{"compound": "NbNiCo2", "space_group": "P4/mmm", "method": "PET-OMat-S (machine-learned potential)", "mean atomic volume [Å^3/atom]": 12}
{"compound": "Se3 W1", "space_group": "P4/ncc, tetragonal", "system": "-2% biaxial strain in the (001) plane", "method": "GFN1-xTB (tight binding)", "mean atomic volume [Å^3/atom]": 26}
{"compound": "Al2PAs", "space_group": "Cm", "system": "at 6 GPa", "method": "GFN1-xTB (tight binding)", "mean atomic volume [Å^3/atom]": 20}
{"compound": "Mo1 S6 W2", "space_group": "Cm, monoclinic", "method": "CHGNet 0.3.0+D3(BJ) (machine-learned potential)", "mean atomic volume [Å^3/atom]": 18}
{"compound": "BaMnPd2", "space_group": "P4/mmm", "method": "DFT (PBEsol)", "mean atomic volume [Å^3/atom]": 20}
{"compound": "Li2 Pb1 Sn1", "space_group": "Fm-3m, cubic", "method": "PET-OMat-S (machine-learned potential)", "mean atomic volume [Å^3/atom]": 22}
{"compound": "Au1 Cu1 Li4 Sb2", "space_group": "R3m, rhombohedral", "system": "+1% biaxial strain in the (0001) plane", "method": "DFT (PBEsol)", "mean atomic volume [Å^3/atom]": 17}
{"compound": "Mg2CdZnTe4", "space_group": "P3m1", "system": "P3m1 order with 30% unlike pairs", "method": "SevenNet-0 (machine-learned potential)", "mean atomic volume [Å^3/atom]": 34}
{"compound": "Ta1 Te4", "space_group": "P4/mcc, tetragonal", "observed": "Ta1 Te4 (P4cc): volume 28.89 Å³/atom (diffraction)", "method": "PET-OMAD-S (machine-learned potential)", "mean atomic volume [Å^3/atom]": 29}
{"compound": "Cu1 O2 Sn1", "space_group": "P4mm, tetragonal", "system": "-2.4% biaxial strain in the (001) plane", "method": "rev-vdW-DF2", "mean atomic volume [Å^3/atom]": 16}
{"compound": "Pt3 Si4 Ti1", "space_group": "Pm, monoclinic", "system": "at 4.5 GPa", "method": "PET-OMAD-S (machine-learned potential)", "mean atomic volume [Å^3/atom]": 15}
{"compound": "B6 Co20 Fe1 Re2", "space_group": "Fm-3m, cubic", "method": "DFT (PBE)", "mean atomic volume [Å^3/atom]": 10}
{"compound": "Ge3 Si1", "space_group": "P-6m2, hexagonal", "method": "DFT-LDA", "mean atomic volume [Å^3/atom]": 21}
{"compound": "Ag3 Bi1", "space_group": "Pm-3m, cubic", "method": "DFT (PBEsol)", "mean atomic volume [Å^3/atom]": 20}
{"compound": "Al1 In5 N6", "space_group": "P31m, trigonal", "method": "GFN1-xTB (tight binding)", "mean atomic volume [Å^3/atom]": 16}
{"compound": "Ca1 O6 Sr1 Ti2", "space_group": "P4/mmm, tetragonal", "method": "DFT (PBEsol)", "mean atomic volume [Å^3/atom]": 12}